DFT results

- MnFeB$_{2}$ (space group Amm2, orthorhombic): PBEsol density of states within about 0.2 eV of the Fermi energy 0.561 states/eV per atom, Fermi velocity averaged over the Fermi surface 2.919 10⁵ m/s, spin polarisation in the vicinity of the Fermi level -30.18 %, Hill-averaged shear modulus G$_{H}$ 182.0 GPa, Hill Young's modulus E$_{H}$ 452.1 GPa, largest atomic spin magnetic moment 1.594 Bohr magnetons
- TiHfTaGe$_{6}$ (space group P2, monoclinic), pressurized to 1.5 GPa: r2SCAN density of states within about 0.2 eV of the Fermi energy 0.281 states/eV per atom
- Sn$_{4}$CGe$_{3}$ (space group P$\bar{4}$m2, tetragonal): HSE12 density of states within about 0.2 eV of the Fermi energy 0.019 states/eV per atom
- LaMo2Si2C (space group P4/mmm): PBEsol density of states within about 0.2 eV of the Fermi energy 0.498 states/eV per atom, Hill-averaged shear modulus G$_{H}$ 109.5 GPa, Hill Young's modulus E$_{H}$ 273.1 GPa, c$_{11}$ 405.3 GPa, c$_{12}$ 89.07 GPa, c$_{13}$ 86.25 GPa
- PdRh$_{2}$ (space group P$\bar{3}$m1, trigonal): LDA density of states within about 0.2 eV of the Fermi energy 1.580 states/eV per atom, Fermi velocity averaged over the Fermi surface 3.696 10⁵ m/s
- Mg4CuGa (space group I422): vdW-DF3-opt1 density of states within about 0.2 eV of the Fermi energy 0.378 states/eV per atom
- Hf$_{4}$Mn (space group I4/m, tetragonal): LDA density of states within about 0.2 eV of the Fermi energy 0.989 states/eV per atom
- WTiC (space group P$\bar{3}$m1, trigonal), same cell size and shape as WMoC: HSE06 density of states within about 0.2 eV of the Fermi energy 0.458 states/eV per atom
- InGa$_{4}$P$_{2}$Sb$_{3}$ (space group R3m, rhombohedral): r2SCAN density of states within about 0.2 eV of the Fermi energy 0.029 states/eV per atom
- Rh$_{3}$Zn$_{5}$ (space group Cmmm, orthorhombic): r2SCAN density of states within about 0.2 eV of the Fermi energy 0.281 states/eV per atom
- Mn3HgSe2Te2 (space group P3m1): PBEsol (remark: not the ground state) density of states within about 0.2 eV of the Fermi energy 0.359 states/eV per atom, spin polarisation in the vicinity of the Fermi level -69.57 %, largest atomic spin magnetic moment 4.395 Bohr magnetons
- Mn (space group R$\bar{3}$m, rhombohedral), pressurized to 15 GPa: HSE06 density of states within about 0.2 eV of the Fermi energy 0.802 states/eV per atom, Fermi velocity averaged over the Fermi surface 4.089 10⁵ m/s
- Ti$_{2}$Nb$_{4}$N$_{3}$ (space group Cm, monoclinic): LDA density of states within about 0.2 eV of the Fermi energy 0.380 states/eV per atom
- NbIr$_{3}$ (space group Pm$\bar{3}$m, cubic): WC density of states within about 0.2 eV of the Fermi energy 0.398 states/eV per atom, Fermi velocity averaged over the Fermi surface 6.080 10⁵ m/s
- AlGa$_{3}$N$_{2}$Sb$_{2}$ (space group P3m1, trigonal): HSE06 density of states within about 0.2 eV of the Fermi energy 0.272 states/eV per atom
- Ni$_{3}$Sn (space group P6$_{3}$/mmc, hexagonal): SCAN+rVV10 density of states within about 0.2 eV of the Fermi energy 0.606 states/eV per atom
- Ti$_{2}$Ni (space group I4/mcm, tetragonal): HSE12s density of states within about 0.2 eV of the Fermi energy 0.759 states/eV per atom
- CuZnAs (space group P6$_{3}$mc, hexagonal), +1.6% (11$\bar{2}$0) biaxial strain: PBEsol density of states within about 0.2 eV of the Fermi energy 0.112 states/eV per atom, strain energy E$_{s}$ 2.734 meV/atom, average in-plane stress (σ$_{xx}$ + σ$_{yy}$)/2 (tensile > 0) 1.576 GPa
- NbPt2 (space group Immm): r2SCAN density of states within about 0.2 eV of the Fermi energy 0.524 states/eV per atom, Fermi velocity averaged over the Fermi surface 6.427 10⁵ m/s, ħω_p (directional average) 6.340 eV, direction-averaged ρλ 8.784 10⁻¹⁶ Ω m²
- V$_{5}$Ir (space group Cmmm, orthorhombic): r2SCAN+SOC density of states within about 0.2 eV of the Fermi energy 0.725 states/eV per atom
- MoTaW4 (space group Cmmm): r2SCAN density of states within about 0.2 eV of the Fermi energy 0.364 states/eV per atom, ħω_p (directional average) 6.690 eV, direction-averaged ρλ 10.18 10⁻¹⁶ Ω m²
- Ti$_{3}$Cu$_{4}$ (space group I4/mmm, tetragonal): r2SCAN+D3(BJ)-ATM density of states within about 0.2 eV of the Fermi energy 0.399 states/eV per atom, spin polarisation in the vicinity of the Fermi level -5.53 %, largest atomic spin magnetic moment 0.389 Bohr magnetons [experiment: ordered moment 0.17 μB (single crystal, for Ti, 5 K, single-crystal neutron diffraction)]
- Ta$_{2}$CSi (space group Pmn2$_{1}$, orthorhombic): optB88-vdW density of states within about 0.2 eV of the Fermi energy 0.324 states/eV per atom
- NbTa$_{2}$Mo (space group Fm$\bar{3}$m, cubic): HSE12s+SOC density of states within about 0.2 eV of the Fermi energy 1.014 states/eV per atom, Fermi velocity averaged over the Fermi surface 6.184 10⁵ m/s
- In$_{3}$SbS$_{3}$ (space group Cm, monoclinic): AM05 density of states within about 0.2 eV of the Fermi energy 0.037 states/eV per atom
- Ba4MgAl (space group P4/mmm), on the lattice of Ba4MgIn: WC+SOC density of states within about 0.2 eV of the Fermi energy 0.876 states/eV per atom
- PtPdAgSb (space group F$\bar{4}$3m, cubic): AM05 density of states within about 0.2 eV of the Fermi energy 0.398 states/eV per atom, Fermi velocity averaged over the Fermi surface 7.293 10⁵ m/s
- PtAu (space group R$\bar{3}$m, rhombohedral): BLYP density of states within about 0.2 eV of the Fermi energy 0.618 states/eV per atom, Fermi velocity averaged over the Fermi surface 6.174 10⁵ m/s
- LiO$_{8}$ (space group C2, monoclinic): AM05 density of states within about 0.2 eV of the Fermi energy 0.296 states/eV per atom
- L12 PdCu$_{3}$ (space group Pm$\bar{3}$m, cubic), pressurized to 1.5 GPa: LDA density of states within about 0.2 eV of the Fermi energy 0.371 states/eV per atom, Fermi velocity averaged over the Fermi surface 7.062 10⁵ m/s
- RuRh$_{3}$Pt$_{4}$ (space group P4/mmm, tetragonal), same cell size and shape as RuRh$_{3}$Al$_{4}$: HSE12 density of states within about 0.2 eV of the Fermi energy 0.586 states/eV per atom
- SrMgZn$_{2}$Ge$_{2}$ (space group P$\bar{3}$m1, trigonal), -0.8% (0001) biaxial strain: LDA density of states within about 0.2 eV of the Fermi energy 0.173 states/eV per atom